1. C5H8NO3PSe (#14): r²SCAN+D4 (remark: doubtful: it includes the strain energy of another functional's geometry) formation energy -0.58 eV/atom
2. NbRu2CoAl2 (#51): hybrid DFT (HSE06) theoretical band gap 0.00 eV
3. Mo4Cu3 (#69): HISS (remark: doubtful: it relaxed to a cell whose proportions differ from the given one's by over 8%) volume 13.9 Å³/atom
4. Ag12Ga3Au (#42): DFT (r2SCAN) density 10.37 g/cm³, mean distance to the nearest neighbour 2.847 Å, lattice constant a 9.402 Å, lattice constant b 11.61 Å, lattice constant c 9.978 Å, mean distance from the Ga site to its 12 nearest neighbours 2.879 Å
5. Mg2Ge2Se3Te3 (#8): r²SCAN+rVV10 lattice constant a 17.15 Å, lattice constant b 4.071 Å, lattice constant c 7.696 Å, density 5.042 g/cm³, mean distance to the nearest neighbour 2.637 Å, β of the conventional cell 94.26 °
6. ZrCu8 (I4/mmm): EAM (force field) elastic constant C44 62.55 GPa, Poisson's ratio (Hill average) 0.341, longitudinal speed of sound in a polycrystal 4.202 km/s, transverse speed of sound in a polycrystal 2.064 km/s, elastic Debye temperature 298.3 K
7. PdAu4Ag (#216): DFT (r2SCAN) volume 18.5 Å³/atom
8. ordered NiGe1.5Si0.5 (#39): MACE-MPA-0 (machine-learned potential) volume 14.8 Å³/atom
9. BaPtO3 (#182): hybrid DFT (HSE06) theoretical band gap 3.78 eV
10. Nb5Ga2C3 (#166): DFT (PBEsol) volume 13.5 Å³/atom
11. Y2C (#166): MS0 volume 23.2 Å³/atom; vs lab value: volume = 22.71 Å³/atom (diffraction)
12. CaOF (#12): SevenNet-0 (machine-learned potential) shear modulus (Hill average) 34.79 GPa, Young's modulus (Hill average) 89.13 GPa, Poisson's ratio (Hill average) 0.281, longitudinal speed of sound in a polycrystal 6.077 km/s, transverse speed of sound in a polycrystal 3.355 km/s, elastic Debye temperature 468.1 K
13. alpha-CF4 (C2/c), at 2 GPa: r²SCAN+D3(BJ) volume 10.9 Å³/atom; vs lab value: CF4 (C2/c) at ambient pressure: volume = 13.32 Å³/atom (diffraction)
14. C48H20Cl4 (#2), P = 2 GPa: rVV10 lattice constant a 3.691 Å, lattice constant b 13.74 Å, lattice constant c 14.53 Å, density 1.830 g/cm³, mean distance to the nearest neighbour 1.247 Å, shortest distance from H to its first shell of neighbours 1.077 Å; vs lab value: C48H20Cl4 (P-1): a = 4.074, b = 14.151, c = 14.771 Å (single crystal, 200 K, single-crystal X-ray diffraction, on the paper's own axes)
15. Co2B (#140), P = 5 GPa: HSE12s (remark: doubtful: the cell isn't fully relaxed) theoretical band gap 0.00 eV; vs lab value: Co2B (I4/mcm) at ambient pressure: band gap = 0 eV (a metal, no gap)
16. AgNi8CuSn2 (#156): AM05 density of states within about 0.4 eV of the Fermi level 1.153 states/eV per atom
17. Co2OS (#59), at the lattice parameters of Mg2OS: hybrid DFT (HSE06) largest spin moment on one atom 2.574 μB
18. Sc4BiSe3 (P2/c): DFT (r2SCAN) volume 22.0 Å³/atom
19. Rb4CuAgP2 (#12), C2/m-ordered, unlike-pair fraction 100%: DFT (r2SCAN) volume 30.3 Å³/atom
20. Sr2Si3O8 (#12): DFT (PBEsol) theoretical band gap 3.77 eV
21. Ti3Co2Ni (C2/c), -0.75% uniaxial strain along [001]: MACE-MPA-0 (machine-learned potential) energy relative to the unstrained cell 0.418 meV/atom, uniaxial stress, positive in tension -1.295 GPa
22. C4H5BrN2O (P-1), at 3 GPa: rVV10 lowest optical phonon at the zone centre (negative if imaginary) -51.84 cm⁻¹
23. NbIrSi (F-43m), on the lattice of NbIrGe: DFT-LDA theoretical band gap 0.40 eV
24. Cd5HgSe4Te2 (#156): SOGGA lowest optical phonon at the zone centre (negative if imaginary) 18.68 cm⁻¹
25. VCl3 (#12): r²SCAN+D3(BJ)+SOC largest spin moment on one atom 1.870 μB, largest orbital moment on one atom, in size 0.038 μB
26. CdMoN2 (#186), at the lattice parameters of ZnMoN2: WC density of states within about 0.2 eV of the Fermi level 0.072 states/eV per atom
27. V6NiBi2 (#189): DFT (r2SCAN) volume 16.0 Å³/atom
28. Nb2MnIn (#123), under biaxial strain of -1.5% in the (001) plane, other dimensions fixed: DFT (r2SCAN) density of states within about 0.2 eV of the Fermi level 0.664 states/eV per atom, mean Fermi velocity 4.037 10⁵ m/s, energy relative to the unstrained cell 10.45 meV/atom, mean in-plane stress, positive in tension -6.643 GPa
29. In3Ga2P2As3 (R3m): PET-OMat-S (machine-learned potential) bulk modulus 55 GPa
30. Ba2SrWS6 (#12): hybrid DFT (HSE06) formation energy -1.44 eV/atom
31. Ti2InSi (#123): PET-OMAD-S (machine-learned potential) bulk modulus 117 GPa
32. AlInSe3 (#160): vdW-DF theoretical smallest direct gap 1.181 eV